EuWO4 (I41/a); PBE+D3 (remark: D3 may have made this false); a-axis length 5.377 Å; c-axis lattice parameter 11.733 Å [measured: a = 5.411, c = 11.936 Å (scheelite type)]
Bi2Ga4O9 (Pbam); BEEF-vdW; stiffness matrix element C33 186 GPa; stiffness matrix element C44 58.5 GPa; stiffness matrix element C66 66.2 GPa
magnesium monoxide (MgO); AM05; longitudinal sound speed 9.46 km/s; transverse elastic wave velocity 5.89 km/s; T_D 912 K [measured: longitudinal speed of sound = 9.7 km/s (periclase, 298 K, VRH aggregate from single-crystal moduli), transverse speed of sound = 5.76 km/s (293 K), Debye temperature = 942 K (from elastic constants, from Voigt-Reuss-Hill speeds of measured elastic constants)]
wolframite-type nickel tungsten oxide; PBEsol, harmonic, on the crystal relaxed again in that (remark: without LO-TO splitting); top zone-centre optical mode 823 cm-1 [measured: highest zone-centre phonon = 892 cm⁻¹ (monoclinic wolframite, single crystal, 300 K, polarized Raman scattering)]
Eu2O2(SO4) (C2/c); rVV10; formation enthalpy -2.53 eV per atom
ZrSiS (P4/nmm); r2SCAN-L (remark: the same as without the splitting, since it is a metal in r²SCAN-L); top Γ-point phonon frequency ν_max with the long-range dipole-dipole (LO-TO) correction 343 cm-1
nickel(II) niobate (NiNb2O6) (Pbcn); DFT (LDA) (remark: in its own antiferromagnetic order); net magnetization 0.00 Bohr magnetons per atom
Er2CdS4 spinel; r2SCAN+rVV10; atomic volume 24.5 Å³ per atom [measured: volume = 24.42 Å³/atom (diffraction)]
NaInO2 (R-3m); B3LYP; computed energy band gap 3.76 eV [measured: band gap = 3.9 eV (powder)]
La10OSe14 (I41/acd), geometry: r2SCAN-rVV10; mBJ; computed direct gap E_g^dir 1.98 eV
ordered In0.5Al0.5P (I-42d), using the r²SCAN-relaxed structure; r2SCANh; computed energy band gap 2.46 eV [measured: In0.5Al0.5P (alloy, F-43m): smallest direct gap = 2.61 eV (film, 6e+17 carriers per cm³, p-type cladding layer in laser structure, photoreflectance)]
GdPdBi (F-43m); HSE06+D3; rigidity modulus μ of the isotropic aggregate 49.5 GPa; polycrystalline Young's modulus E 127 GPa; Poisson's ratio of a randomly oriented polycrystal 0.285; stiffness matrix element C11 164 GPa; stiffness matrix element C12 65.9 GPa; stiffness matrix element C13 65.9 GPa [measured: Young's modulus = 102 GPa (half-Heusler, polycrystal, spark plasma sintered, PEM)]
D024 ZrPd3; rev-vdW-DF2; atomic volume 16.0 Å³ per atom [measured: volume = 15.74 Å³/atom (diffraction)]
K3Cu3Th2S7 (Cmcm); DFT-HSE06; computed direct gap E_g^dir 2.43 eV [measured: optical gap = 2.49 eV (at an unstated temperature, by optical spectroscopy)]
rubidium metaborate (RbBO2) (R-3c); rVV10; a-axis length 13.252 Å; c-axis lattice parameter 7.580 Å [measured: a = 13.21, c = 7.78 Å]
gamma-copper monobromide (F-43m); r2SCAN+D3; ω_TO(Γ) 141 cm-1 [measured: zone-centre TO phonon = 135 cm⁻¹ (zincblende, 40 K)]
KSi2P3 (C2/c), on the r2SCAN structure; HSE06 with spin-orbit coupling; computed energy band gap 1.68 eV
K4Nb2S11 (Pca21), geometry: r2SCAN-rVV10; DD-RSH-CAM with r2SCAN's spin-orbit coupling; computed energy band gap 3.11 eV
cubic calcium difluoride, using the r²SCAN-relaxed structure; RPA; formation enthalpy -4.19 eV per atom [measured: formation enthalpy = -1219.6 kJ/mol (fluorite, 298.15 K)]
iridarsenite (IrAs2) (P21/c), on the r2SCAN structure; HISS; computed direct gap E_g^dir 1.92 eV
dimagnesium silicide (Mg2Si) (Fm-3m); BLYP; computed energy band gap 0.37 eV [measured: band gap = 0.77 eV (antifluorite, 0 K)]
spinel mercury thiochromite; BEEF-vdW; a-axis length 10.415 Å [measured: a = 10.206 Å (spinel)]
Heusler Ru2HfSn (Fm-3m); DFT-PBE; a-axis length 6.448 Å
Heusler Rh2CuSn (Fm-3m); r2SCAN0; atomic volume 14.2 Å³ per atom [measured: volume = 14.51 Å³/atom (diffraction)]